Simulation summary

Compound	Space group	System	Functional	Remark	Result	experiment
HfZrCuSi4	Cmcm, No. 63	-	MACE-MPA-0 (machine-learned potential)	-	Voigt–Reuss–Hill shear modulus 99.26 GPa; aggregate Young's modulus Y (VRH) 243.1 GPa; Voigt-Reuss-Hill Poisson ratio ν_VRH 0.225; longitudinal acoustic velocity (polycrystalline average) 6.458 km s⁻¹; aggregate shear-wave velocity VS 3.849 km s⁻¹; elastic Debye temperature θD 505.8 K	-
Y6ScInN8	P2/m	P substituting for N (site 3 of 4), 1 in 16	HSE06	-	energy of substitution 1.8 eV	-
Ca2PtPd	P4/mmm, No. 123	Zn substituting for Pd (ZnPd), 1 in every 8 substituted	PBEsol	-	energy of substitution 0.6 eV	-
YNiGe	Pnma, No. 62	-	SCAN+rVV10	-	DOS near EF (about ±0.4 eV) 0.531 states/eV per atom	-
HfPd4In3	I4/mmm	(100) surface, 6.9 Å film	PBEsol	-	vacuum work function 4.5 eV	-
(001) V2MoAu surface	P4/nmm, No. 129	12.3 Å thick film	r²SCAN+SOC	-	DOS near EF (about ±0.2 eV) 0.808 states/eV per atom	-
(110) Sc5Bi4Te surface	I4/m, No. 87	13.2 Å thick film	PBEsol	-	calculated VBM–CBM gap 0.0 eV	-
Sn2GeSe6	C2/m, No. 12	sheet, 1-layer	rev-vdW-DF2	-	ionization potential 6.0 eV	-
Ba2Ca2P2O	I4/mmm, No. 139	-	optB88-vdW	-	heat of formation -2.0 eV/atom	-
(100) CaPtSiGe2 surface	I4mm, No. 107	8.7 Å thick film	PBEsol	-	vacuum work function 4.3 eV	-
monoclinic WO3	P21/c	Ga substituting for W (site 1 of 2), 1 in 8	r2SCAN	-	net spin magnetic moment per cell 3 μ_B; max. atomic spin moment ms 0.665 μ_B	-
(100) Hf2WGa2 surface	P4/mbm, No. 127	3.4 Å thick film	PBEsol	-	specific surface energy 2.4 J/m2	-
Pb2SnSTeSe	Cm, No. 8	-	SevenNet-l3i5 (machine-learned potential)	-	heat of formation -0.4 eV/atom	-
Zr5TiZn4	P4/mmm	-	r2SCAN	-	a-axis lattice constant 3.295 Å; unit cell dimension c 17.34 Å	-
(100) MgTi2Ga2 surface	P4/mbm, No. 127	6.9 Å thick film	r²SCAN-L	doubtful: it includes the strain energy of another functional's geometry	specific surface energy 1.8 J/m2	-
Cu4PbGeS4Se2	Cm, No. 8	-	HSE06	doubtful: it includes the strain energy of another functional's geometry	heat of formation -0.3 eV/atom	-
(001) LaRhSn2 surface	Cmcm, No. 63	4.6 Å thick film	PET-OMat-S (machine-learned potential)	-	specific surface energy 0.8 J/m2	-
(110) MgZrCo surface	Cmcm, No. 63	12.4 Å thick film	HSE06	doubtful: it includes the strain energy of another functional's geometry	specific surface energy 1.7 J/m2	-
Sc2Zr2Fe2SiGe3	Cm, No. 8	-	r2SCAN	-	DOS near EF (about ±0.4 eV) 0.638 states/eV per atom; ΔE_mix vs. C2/m ScZrFeGe2 and C2/m ScZrFeSi2 -19.52 meV atom⁻¹	-
Gd3SnO	C222, No. 21	-	HISS	-	max. atomic spin moment ms 7.140 μ_B	-
(010) HgZn3SSe3 surface	Cm, No. 8	8.0 Å thick film	HSE06	-	electron affinity (EA) 3.9 eV	-
NbTi5Si6	Immm, No. 71	neutral interstitial C atom (C_i), 24-atom supercell, referenced to the pure elements	r²SCAN+SOC	doubtful: it includes the strain energy of another functional's geometry	defect formation energy 1.7 eV	-
(001) CaCoF4 surface	I41/a, No. 88	5.5 Å thick film	HSE06	-	average nearest-neighbor distance 1.983 Å; height difference between the highest and lowest nuclei in the film 4.593 Å; minimum distance between any two atoms 1.914 Å	-
(10-10) Mg4Au3As surface	R-3m, No. 166	5.3 Å thick film	PET-MAD-S 1.6 (machine-learned potential)	-	specific surface energy 0.8 J/m2	-
PtF4	I41md, No. 109	-	HSE06	doubtful: two programs disagree under PBEsol	heat of formation -1.3 eV/atom	PtF4 (Fdd2): formation enthalpy -681.2 kJ/mol, or -1.412 eV per atom (at 298 K, by solution calorimetry)
Ba2Al7Ge	P-4m2, No. 115	-	PBEsol	-	DOS near EF (about ±0.4 eV) 0.297 states/eV per atom	-
Sc2InAlN4	P4/mmm, No. 123	-	LDA	-	me* 0.26 m0	-
Mo4S3SeTe4	P3m1	Sb substituting for Te (site 1 of 4), 1 in 12	vdW-DF2	-	calculated E_LUMO − E_HOMO 0.000 eV	-
Hf2MoPt	Fm-3m	Zr substituting for Hf, 12.5% Zr	r2SCAN	-	DOS near EF (about ±0.4 eV) 0.394 states/eV per atom	-
MgV2P2O10	C2/m, No. 12	neutral vacancy on the O sublattice (v_O) (site 1 of 4), 30-atom simulation cell	r²SCAN0	doubtful	calculated largest eigenvalue gap in the neighborhood of the Fermi level 2.801 eV	-
Pt3NiO8	-	sheet	HISS	-	electron affinity (EA) 6.5 eV	-
(001) ScNiAl2 surface	Cmcm, No. 63	6.6 Å thick film	GAM	-	vacuum work function 3.8 eV	-